* BaGaSn (space group P3m1): r2SCAN volume 32.0 Å³ per atom
* Ti3Cu2Al (space group P4/mmm): r2SCAN volume 14.9 Å³ per atom
* Cs2BaCeF8 (space group I-4m2): r2SCAN volume 20.2 Å³ per atom
* Th6Mn23-type Yb6Fe23: r2SCAN volume 15.0 Å³ per atom [expt.: volume = 14.71 Å³/atom (diffraction)]